Calculated properties

tetragonal lead titanate, -2% isotropic strain within the (001) plane by PBEsol -> elastic stiffness c44 47.85 GPa, E(ε) − E(0) 2.964 meV atom⁻¹, mean in-plane stress σ∥ (positive = tensile) -1.952 GPa, Poisson's ratio (Voigt–Reuss–Hill average) 0.267, speed of sound (longitudinal, polycrystalline) 4.093 km s⁻¹, polycrystalline transverse sound velocity 2.309 km s⁻¹ [observed: unstrained PbTiO3 (perovskite, P4mm): Poisson's ratio 0.2 (ceramic, approximate); unstrained PbTiO3 (tetragonal, P4mm): C44 69 GPa]
SnP3 (tin triphosphide) (R-3m) by LDA -> D(E) averaged from about 0.2 eV below to about 0.2 eV above EF 0.226 states/eV per atom
wurtzite silicon carbide, +1.6% isotropic strain within the (11-20) plane by GFN1-xTB (tight binding) -> average volume per atom 11.6 Å^3/atom [observed: unstrained SiC (P63mc): volume 10.34 Å³/atom (diffraction)]
ZnSiN2 (zinc silicon nitride) (P3m1), +2% isotropic strain within the (10-10) plane by PBE+D3(BJ) -> E(ε) − E(0) 9.335 meV atom⁻¹, mean in-plane stress σ∥ (positive = tensile) 6.814 GPa
cubic strontium fluoride (Fm-3m), +1.5% isotropic strain within the (110) plane by PBEsol -> calculated minimum vertical band gap 6.823 eV
beta1-Cu3Al (Fm-3m) by PBE -> D(E) averaged from about 0.2 eV below to about 0.2 eV above EF 0.263 states/eV per atom, mean magnitude of the group velocity on the Fermi surface 11.93 10⁵ m/s
ZrCo2Si2 (I4/mmm) by PBEsol -> D(E) averaged from about 0.2 eV below to about 0.2 eV above EF 0.518 states/eV per atom, G_VRH 117.8 GPa, polycrystalline Young's modulus (Hill) 295.4 GPa, elastic stiffness c11 329.5 GPa, elastic stiffness c12 132.5 GPa, elastic stiffness c13 132.6 GPa
α-tantalum hemicarbide by PBE -> average volume per atom 14.0 Å^3/atom [observed: volume 13.77 Å³/atom (293 K, diffraction)]
Mg3HgSe4 (P-43m) by PBEsol -> bulk elastic modulus 48 GPa
stishovite (silica) (P4_2/mnm), 16 GPa by PBEsol (remark: without LO-TO splitting) -> top zone-centre optical mode 990 1/cm [observed: SiO2 (rutile (stishovite), P42/mnm) at ambient pressure: highest zone-centre phonon 967 cm⁻¹ (Raman scattering)]
antifluorite Li2S (Fm-3m) by PBE -> average volume per atom 15.5 Å^3/atom [observed: volume 15.62 Å³/atom (diffraction)]
RbICl2 (rubidium dichloroiodide) (R-3m) by PET-OMat-S (machine-learned potential) -> G_VRH 1.56 GPa, polycrystalline Young's modulus (Hill) 4.44 GPa, elastic stiffness c11 11.48 GPa, elastic stiffness c12 10.46 GPa, elastic stiffness c13 7.47 GPa, elastic stiffness c33 10.73 GPa